First-principles data

| compound | space group | system | experiment | method | result |
|---|---|---|---|---|---|
| CdTiO3 | Pna21 | - | - | Boltzmann equation in r2SCAN | off-diagonal share of the lattice thermal conductivity at 300 K from r2SCAN Boltzmann transport 31 %; mean phonon thermal conductivity at 300 K calculated with the r2SCAN functional 3.3 W/(m·K); κ$_L$,max/κ$_L$,min at 300 K (r2SCAN, BTE) 1.29; 300 K lattice thermal conductivity (LTC) in the lowest-κ direction from r2SCAN Boltzmann transport calculations 2.85 W/(m·K); mean phonon Γ/ω at 300 K (r2SCAN BTE) 4.9 % |
| intermetallic WTcIr$_2$ | Pmm2, #25 | compare: structure | - | RPBE against the same structure | E − E$_{ref}$ (RPBE, ref: lower-energy structure in the trial report) 23 meV/atom |
| Nb$_5$B$_8$F$_2$ | Immm, #71 | - | - | DFT-r2SCAN | calculated density 6.34 g/cc; energy relative to competing phases 102 meV/atom; E$_{coh}$ per atom 6.67 eV/atom; D(E$_F$) 0.29 per eV per atom |
| KLu2Zn3Ge3 | P-6m2 | - | - | DFT-r2SCAN | calculated density 6.84 g/cc; energy relative to competing phases 34 meV/atom; E$_{coh}$ per atom 3.32 eV/atom; D(E$_F$) 0.44 per eV per atom |
| silver aluminum germanide (AgAlGe) | Ima2, #46 | - | - | r2SCAN, for the best-conducting or the mean polarisation | lowest plasmon energy for the most conductive or the average polarisation 13.92 eV |
| AgI (silver(I) iodide) | P-6m2, #187 | - | - | r2SCAN+rVV10 | lowest optical phonon frequency 59 cm-1; maximum phonon frequency ω$_{max}$ at Γ (with NAC) 106 cm-1; in-phase vibration frequency of Ag and its periodic replicas 55 cm-1 |
| TeO2 | P212121 | - | TeO2 (P41212): optical gap = 3.5 eV; TeO2 (alpha-TeO2 (paratellurite), P41212): smallest direct gap = 3.79 eV (powder, diffuse reflectance spectroscopy) | DFT-HSE06 | calculated direct band gap 4.44 eV; calculated band gap with SOC 4.13 eV |
| lithium magnesium iridium hydride (LiMgIrH$_6$) | F-43m, #216 | - | - | DFT-r2SCAN | calculated direct band gap 4.30 eV |